Simulation summary

PET-OMat-S (machine-learned potential) gives Re3Si [Pm-3n] a mean atomic volume of 15 Å³/atom.
In the lab, CuGaO2 (R-3m) shows a volume of 11.32 Å³/atom (diffraction). DFT-PBEsol gives delafossite CuGaO2 [R-3m] a mean atomic volume of 11 Å³/atom.
DFT-PBEsol predicts that Zr4PtCu [Cmmm] has a mean atomic volume of 19 Å³/atom.
DFT-PBEsol predicts that Sr3CaAu2Sb2 [P-4m2] has a mean atomic volume of 28 Å³/atom.
DFT-HSE06 gives IrAg2CuAl4 [P3m1] (uniaxially strained by +1.6% along [11-20]) a mean atomic volume of 16 Å³/atom.
PET-MAD-S 1.6 (machine-learned potential) predicts that La2GaSi2 [Immm] has a mean atomic volume of 24 Å³/atom.
HSE03 gives PdCu5 [P-62m] a mean atomic volume of 13 Å³/atom.
PET-OMat-S (machine-learned potential) predicts that NbNi4 [I4/m] has a mean atomic volume of 12 Å³/atom.
DFT-r2SCAN predicts that Sr5CaMg2Ag4 [I4/mmm] has a mean atomic volume of 31 Å³/atom.
DFT-PBEsol predicts that CaLaRh2 [Fm-3m] has a mean atomic volume of 20 Å³/atom.
DFT-r2SCAN predicts that ordered Al0.5In0.5N [Pmc21] has a mean atomic volume of 13 Å³/atom.
DFT-HSE06 predicts that Mg2PbSnTe4 [P2/m] has a mean atomic volume of 30 Å³/atom.
When GaP (F-43m) is measured, the volume is 20.24 Å³/atom (diffraction). MS-B86bl predicts that 2H-gallium(III) phosphide has a mean atomic volume of 21 Å³/atom.
PET-MAD-S 1.6 (machine-learned potential) gives Rb2NbSeBrCl4 [I4mm] a mean atomic volume of 30 Å³/atom.
HSE12s gives Pd2InHf [Cmmm] a mean atomic volume of 18 Å³/atom.
DFT-PBEsol predicts that HfTi2Li3 [P4/mmm] has a mean atomic volume of 16 Å³/atom.
As measured, CdS (F-43m) has a volume of 24.81 Å³/atom (diffraction). PET-MAD-S 1.6 (machine-learned potential) gives zinc-blende CdS [F-43m] a mean atomic volume of 25 Å³/atom.
r2SCAN+D3(BJ) gives Zn3GaAlS6 [R3m] a mean atomic volume of 19 Å³/atom.
DFT-HSE06 gives Ge4RuP4 [P1] (biaxial ε_∥ = +3%, (001) plane) a mean atomic volume of 19 Å³/atom.
DFT-r2SCAN predicts that ScSnTe [P4/nmm] (at 2 GPa) has a mean atomic volume of 25 Å³/atom.
r2SCAN+SOC predicts that BaSrAl2Ga2O8 [P-3] (biaxial ε_∥ = -0.5%, (0001) plane) has a mean atomic volume of 14 Å³/atom.
DFT-r2SCAN gives Sc6YGaO12 [R-3] a mean atomic volume of 12 Å³/atom.
TM gives VCu3 [Pm-3m] a mean atomic volume of 12 Å³/atom.
vdW-DF2 predicts that V5Mo [P4/mmm] has a mean atomic volume of 14 Å³/atom.
vdW-DF2 predicts that NaLuRuH6 [F-43m] has a mean atomic volume of 10 Å³/atom.
DFT-PBEsol predicts that CsK2Tl2H5 [C2/m] has a mean atomic volume of 21 Å³/atom.
HSE06+D3(BJ) gives ZrTe2 [R-3m] a mean atomic volume of 29 Å³/atom.
DFT-PBEsol predicts that Zr2C [C2/m] has a mean atomic volume of 17 Å³/atom.
PET-OMat-S (machine-learned potential) predicts that Cd4MnSe2Te3 [Imm2] (remark: not the ground state) has a mean atomic volume of 33 Å³/atom.
DFT-PBEsol predicts that CaCuO2 [Cmmm] has a mean atomic volume of 11 Å³/atom.
vdW-DF2 predicts that SrPdAuSi2 [I-4m2] (uniaxially strained by -1.2% along [110]) has a mean atomic volume of 21 Å³/atom.
WC gives Y3ScO [Pm-3m] a mean atomic volume of 22 Å³/atom.